compound, space group, case, observed, method, remark, result
Mo4Se2TeS5, No. 8, -, -, r2SCAN+SOC, doubtful: it includes the strain energy of another functional's geometry, ΔEf -0.70 eV per atom
NbTa2W5, Pm, -, -, HSE03, -, "near-Fermi-level density of states (DOS, window half-width ≈ 0.2 eV) 0.495 states/eV per atom"
C6H11NS5, No. 1, -, -, LDA, doubtful: it includes the strain energy of another functional's geometry, ΔEf -0.13 eV per atom
orthorhombic copper germanide, -, uniaxial [100] strain of +1%, -, r2SCAN, -, mean atomic volume 12.4 Å³ per atom
Au2SnSb, No. 187, -, -, HSE06, doubtful, mean Fermi speed 9.739 10⁵ m/s
MnRhCoAl, P-43m, -, -, PBEsol, -, total-energy difference E − E(ordered F-43m) 43.80 meV per atom; isotropic Poisson ratio (VRH) 0.293; polycrystalline longitudinal elastic wave velocity vl 6.364 km/s; shear sound speed (polycrystalline) 3.446 km/s; Debye temperature from elastic wave velocities 495.4 K
ScTiTaO6, No. 163, -, -, PBEsol, -, ΔEf -3.19 eV per atom
Cu4Ge, No. 125, -, -, PBEsol+SOC, doubtful: it relaxed to a cell whose proportions differ from the given one's by over 8%, mean atomic volume 13.2 Å³ per atom
C7H3ClN2O2, No. 2, at a pressure of 6 GPa, -, HSE06+D3(BJ), -, computed bandgap energy 3.43 eV
ZrMoN2, No. 174, -, -, PET-OMat-S (machine-learned potential), -, lowest zone-center optical phonon frequency (negative if imaginary) 182.5 1/cm
FeIr6Al, No. 123, 120° spiral spin structure, -, PBEsol, -, average nearest-neighbor distance ⟨dNN⟩ 2.663 Å
RbAlSe2O8, P-3m1, at 16 GPa, -, SevenNet-l3i5 (machine-learned potential), -, mean atomic volume 12.7 Å³ per atom
Ag4Fe2Sn2Se7S, No. 6, at a pressure of 2 GPa, -, HSE12s, -, computed bandgap energy 1.29 eV
Ta2Co2AlAs, No. 31, -, -, MACE-MPA-0 (machine-learned potential), -, total-energy difference E − E(ordered I-42d) 17.50 meV per atom
Zr5SSe8Te, No. 156, -, -, r2SCAN+D3(BJ), -, mean atomic volume 25.7 Å³ per atom
IrSeBr, No. 59, same cell size and shape as IrSBr, -, HSE06+D3(BJ), -, computed lowest direct bandgap 0.880 eV
ScCu2TaO6, No. 146, -, -, PBEsol, doubtful, shear sound speed (polycrystalline) 2.178 km/s; Debye temperature from elastic wave velocities 332.7 K
La2Pt2CuAuZn4, No. 115, uniaxial [110] strain of +2.25%, -, r2SCAN, -, lattice parameter a 4.186 Å; length of lattice vector c 11.11 Å; ρ 10.16 g/cm^3; average nearest-neighbor distance ⟨dNN⟩ 2.676 Å; shortest bond length from Cu to its first coordination sphere 2.543 Å; maximum distance from Cu to its first-shell neighbors 2.543 Å
Li3Ag2Cu, No. 38, (001) in-plane biaxial strain of -1%, -, HSE06, -, computed bandgap energy 0.00 eV
AlGaN2, No. 156, uniaxial [11-20] strain of -1.2%, -, PBEsol, -, electron effective mass 0.24 m_0
ZrFeRhIn, No. 216, -, -, PBEsol, -, ΔEf -0.45 eV per atom
FeNi5Al, No. 123, -, -, r2SCAN, not the ground state; doubtful, ΔEf 0.00 eV per atom
Pd2GeO6, No. 12, -, -, rev-vdW-DF2, -, ΔEf -0.91 eV per atom
SmOH, No. 166, -, -, PBEsol, -, ΔEf -2.04 eV per atom
Fe3Pt, P4/mmm, -, -, r2SCAN, -, computed bandgap energy 0.00 eV
ScAg2InS4, No. 10, -, -, r2SCAN, doubtful, hole effective mass (harmonic mean over directions) 0.579 m_0
TaWMoN3, No. 146, -, -, MACE-MPA-0 (machine-learned potential), -, elastic stiffness coefficient c44 175.8 GPa; isotropic Poisson ratio (VRH) 0.313; polycrystalline longitudinal elastic wave velocity vl 7.065 km/s; shear sound speed (polycrystalline) 3.687 km/s; Debye temperature from elastic wave velocities 564.0 K
Mg2Si, Pnma, +0.8% uniaxial strain along [001], unstrained Mg2Si (Fm-3m): volume 21.22 Å³/atom (diffraction), r2SCAN, -, mean atomic volume 19.5 Å³ per atom
Sb3Te4, No. 176, -, -, HSEsol, -, "near-Fermi-level density of states (DOS, window half-width ≈ 0.4 eV) 0.432 states/eV per atom"
LiIn2S3I, Cm, -, -, PBEsol, -, computed lowest direct bandgap 1.224 eV
Zn2InPN4, No. 82, -, -, r2SCAN, doubtful, hole effective mass (harmonic mean over directions) 0.969 m_0
Sc5Bi, Cmmm, -, -, r2SCAN, -, "near-Fermi-level density of states (DOS, window half-width ≈ 0.2 eV) 1.530 states/eV per atom"